Simulation summary

Q: What does PBE0@PBE give for S substituting for O in α-AgGaO2 (space group R-3m) (1 in 14)?
A: The computed largest Eg near the Fermi energy is 2.571 eV and the computed energy of the lowest unoccupied state relative to the highest occupied state is 2.571 eV.
In the lab, undoped AgGaO2 (α, delafossite, R-3m) shows a band gap of 2.38 eV.

Q: What does r²SCAN+D4 give for As substituting for Te in HgTe (space group P3221) (1 in 12)?
A: The computed largest Eg near the Fermi energy is 0.649 eV and the computed energy of the lowest unoccupied state relative to the highest occupied state is 0.000 eV.
As measured, undoped HgTe (phase not stated) has a band gap of 0.0 eV (zero-gap material).

Q: What does HSE03 give for a neutral Sr vacancy in Sr4SiIBr3 (space group P-43m) (36-atom cell) (remark: doubtful: the step to a band edge, which was taken from another method's bands, may not hold here)?
A: The computed largest Eg near the Fermi energy is 0.542 eV and the computed energy of the lowest unoccupied state relative to the highest occupied state is 0.043 eV.

Task: estimate the r²SCAN+D3(BJ) result for a neutral Se-on-In antisite (next to 1 In and 3 S) in In2SeS (space group Pmn21) (32-atom cell) (remark: doubtful).
Answer: computed largest Eg near the Fermi energy 0.393 eV and computed energy of the lowest unoccupied state relative to the highest occupied state 0.000 eV

Q: What does r2SCAN give for GaAl3O6 (space group R3, no. 146)?
A: The computed largest Eg near the Fermi energy is 5.309 eV and the computed energy of the lowest unoccupied state relative to the highest occupied state is 5.309 eV.
Experimentally, GaAl3O6 (alloy, R-3c) has a band gap of 7.88 eV (film, XPS energy-loss onset).

Q: What does HSE06 give for a neutral Se vacancy defect (site 3 of 3) in a sheet of As4S3Se3 (calculated in a cell of 30 atoms)?
A: The computed largest Eg near the Fermi energy is 1.614 eV and the computed energy of the lowest unoccupied state relative to the highest occupied state is 1.614 eV.

Q: What does HSE06@PBE give for a neutral O interstitial in alpha-germanium telluride (space group R3m, no. 160) (calculated in a cell of 32 atoms)?
A: The computed largest Eg near the Fermi energy is 0.743 eV and the computed energy of the lowest unoccupied state relative to the highest occupied state is 0.743 eV.
Experiment gives undoped GeTe (R3m) an optical gap of 0.8 eV (crystalline, approximate absorption edge, probably Burstein-shifted above the true gap).

Task: estimate the HSE06 result for neutral W on the Mo site in WMoS4 (space group P-6m2, no. 187) (calculated in a cell of 24 atoms).
Answer: computed largest Eg near the Fermi energy 1.386 eV and computed energy of the lowest unoccupied state relative to the highest occupied state 1.386 eV
Experiment gives undoped WMoS4 (alloy, P63/mmc) a band gap of 1.4 eV (photoluminescence at ambient conditions).

Q: What does PBE0 give for Cs2AgBiF6 (space group Fm-3m, no. 225)?
A: The computed largest Eg near the Fermi energy is 4.842 eV and the computed energy of the lowest unoccupied state relative to the highest occupied state is 4.842 eV.

Task: estimate the B3LYP result for InAlO3 (space group P6_3/mmc, no. 194).
Answer: computed largest Eg near the Fermi energy 4.418 eV and computed energy of the lowest unoccupied state relative to the highest occupied state 4.418 eV

Q: What does PBE give for a neutral O vacancy defect in Na5AgO2Te (space group P4/mmm, no. 123) (calculated in a cell of 36 atoms)?
A: The computed largest Eg near the Fermi energy is 1.109 eV and the computed energy of the lowest unoccupied state relative to the highest occupied state is 1.109 eV.

Q: What does HSE06@PBE give for a neutral Al vacancy defect in AlBN2 (space group R3m, no. 160) (calculated in a cell of 28 atoms)?
A: The computed largest Eg near the Fermi energy is 2.253 eV, the computed energy of the lowest unoccupied state relative to the highest occupied state is 2.035 eV, the total magnetization of the cell is 3 μ_B and the highest spin magnetic moment among all atomic sites is 0.304 μ_B.

Q: What does PBEsol give for a neutral Se vacancy defect (site 5 of 5) in MgCdZn3Se5 (space group Imm2, no. 44) (calculated in a cell of 30 atoms)?
A: The computed largest Eg near the Fermi energy is 1.379 eV and the computed energy of the lowest unoccupied state relative to the highest occupied state is 1.379 eV.

Task: estimate the HSE06 result for a neutral Se vacancy defect (site 3 of 4) in TiSn3S4Se4 (space group P3m1, no. 156) (calculated in a cell of 36 atoms).
Answer: computed largest Eg near the Fermi energy 0.678 eV and computed energy of the lowest unoccupied state relative to the highest occupied state 0.678 eV

Task: estimate the PBE0@PBE result for N substituting for O (site 4 of 4) in GeSi3O8 (space group P2/m) (12.5% N) (remark: doubtful).
Answer: computed largest Eg near the Fermi energy 3.312 eV

Q: What does SCAN give for a neutral Te-on-Ge antisite (site 2 of 4) in Sn4Ge4Se7Te (space group Pm) (32-atom cell)?
A: The computed largest Eg near the Fermi energy is 0.368 eV and the computed energy of the lowest unoccupied state relative to the highest occupied state is 0.202 eV.

Q: What does HSE06 give for InGa3S6 (space group R3, no. 146)?
A: The computed largest Eg near the Fermi energy is 1.274 eV and the computed energy of the lowest unoccupied state relative to the highest occupied state is 1.274 eV.

Q: What does r²SCAN+D3(BJ)-ATM give for HfZrSi2O8 (space group Cm, no. 8)?
A: The computed largest Eg near the Fermi energy is 4.758 eV and the computed energy of the lowest unoccupied state relative to the highest occupied state is 4.758 eV.

Q: What does LDA give for GeSi2N4 (space group P21/m)?
A: The computed largest Eg near the Fermi energy is 3.791 eV and the computed energy of the lowest unoccupied state relative to the highest occupied state is 3.791 eV.

Q: What does PBE give for SnGe3Si2N8 (space group Pm)?
A: The computed largest Eg near the Fermi energy is 2.086 eV and the computed energy of the lowest unoccupied state relative to the highest occupied state is 2.086 eV.

Task: estimate the PBE result for Zn6S5Se (space group Cm, no. 8).
Answer: computed largest Eg near the Fermi energy 1.699 eV and computed energy of the lowest unoccupied state relative to the highest occupied state 1.699 eV

Task: estimate the r2SCAN result for a substitutional B impurity at the Si site in α-cristobalite silica (B doping level: 25%).
Answer: computed largest Eg near the Fermi energy 5.995 eV and computed energy of the lowest unoccupied state relative to the highest occupied state 0.063 eV
When undoped SiO2 (amorphous, fused silica) is measured, the band gap is 9.0 eV (298 K).

Q: What does SCAN give for a neutral Al vacancy defect in ScAlN2 (space group R3m, no. 160) (calculated in a cell of 28 atoms)?
A: The computed largest Eg near the Fermi energy is 1.784 eV and the computed energy of the lowest unoccupied state relative to the highest occupied state is 0.943 eV.

Q: What does PBE0 give for a substitutional Sn impurity at the In site in InGa3Te2Se2 (space group P3m1, no. 156) (Sn doping level: 25%)?
A: The computed largest Eg near the Fermi energy is 0.353 eV and the computed energy of the lowest unoccupied state relative to the highest occupied state is 0.000 eV.